Simulation summary

Task: estimate the HSE06 result for KSnP in P63mc.
Answer: calculated Eg (direct) 1.53 eV

Task: estimate the HSE06 result for AcRbS2 in #166.
Answer: calculated Eg (direct) 3.91 eV, calculated Eg (with SOC) 3.70 eV, calculated density 4.74 g/cm^3 and signed distance to the hull of all other phases (positive above) -141 meV atom⁻¹

Q: What does PBE give for SrRbBr3 in #62?
A: The calculated Eg (direct) is 4.17 eV.

Q: What does HSE06 give for Zn2BeN2 in P63/mmc?
A: The calculated Eg (direct) is 0.82 eV and the calculated density is 5.56 g/cm^3.

Task: estimate the PBE result for ZnCoMoCl7 in Cmc21.
Answer: calculated Eg (direct) 0.69 eV

Task: estimate the HSE06 result for TiHf2O6 in #14.
Answer: calculated Eg (direct) 4.77 eV, calculated Eg (with SOC) 4.69 eV, calculated density 8.34 g/cm^3 and signed distance to the hull of all other phases (positive above) 40 meV atom⁻¹

Q: What does HSE06 give for SnTl2As2S6 in #147?
A: The calculated Eg (direct) is 1.78 eV.
Measurements on it find a band gap of 1.68 eV (powder, diffuse reflectance).

Q: What does r²SCAN0 give for cubic barium difluoride?
A: The calculated Eg (direct) is 10.01 eV, the calculated density is 4.95 g/cm^3 and the signed distance to the hull of all other phases (positive above) is -946 meV atom⁻¹.
Measurements on it find a smallest direct gap of 11.0 eV (far-UV reflectance) and a density of 4.89 g/cm³ (fluorite, single crystal).

Q: What does HSE06 give for AlLa2O3N in #107?
A: The calculated Eg (direct) is 2.20 eV.

Task: estimate the r²SCAN0 result for PKU-5 (Al4B6O15).
Answer: calculated Eg (direct) 9.15 eV, calculated density 2.85 g/cm^3 and signed distance to the hull of all other phases (positive above) -7 meV atom⁻¹

Task: estimate the HSE06 result for cadmium pyroborate (Cd2B2O5) in #5.
Answer: calculated Eg (direct) 4.05 eV

Q: What does HSE06 give for Pd2SI2 in #141?
A: The calculated Eg (direct) is 1.99 eV.